Within PET-OMAD-S+D3(BJ) (machine-learned potential), SbBiSe2Te (R3m) is found to have an elastic stiffness constant C44 of 43.81 GPa and a Poisson's ratio νH in the Hill approximation of 0.267.

Ge4SSe2Te (Pm) was studied in rev-vdW-DF2, where its softest optical mode frequency at q = 0 (negative if unstable) equals 32.11 cm-1.

GeInSbS4 (I-4m2) was studied in PBE, where its volume equals 22.8 Å³/atom.

Within PBEsol+U, rhodochrosite (manganese(II) carbonate) (R-3c) (antiferromagnetic order between adjacent (10-10) planes) (remark: doubtful: it includes the strain energy of another functional's geometry) is found to have a total energy relative to the ferromagnetically initialized calculation of -15.85 meV per Mn atom.

W2TiVSe8 (Cmm2) was studied in LAK, where its calculated bandgap energy equals 0.00 eV.

Sr2PbTiO6 (P4/mmm) was studied in PBEsol, where its B0 equals 148 GPa.

Within LDA, Sb (R-3m) (started as P21/m) (remark: doubtful: it includes the strain energy of another functional's geometry) is found to have a ΔE relative to Pm-3m of 9.69 meV atom⁻¹.

Within PBE, lutetium tantalate (P2/c) is found to have a ΔE relative to Pc of -30.26 meV atom⁻¹.

ordered W0.25Mo0.75S1.5Se0.5 (Pm) was studied in r²SCAN+D3(BJ), where its harmonic mean of the directional hole effective masses equals 0.757 m_e.

Within PBE, Ge6SSe5 (C2/m) is found to have a volume of 22.3 Å³/atom.

beta-H2CdO2 (-1% equibiaxial strain in (0001)) was studied in PBE+D3(BJ), where its volume equals 9.9 Å³/atom. As measured, unstrained H2CdO2 (Cm) has a volume of 9.85 Å³/atom (diffraction).

RuNbO4 (Cmmm) was studied in PBE, where its DOS within ~0.2 eV of EF equals 0.639 states/eV per atom.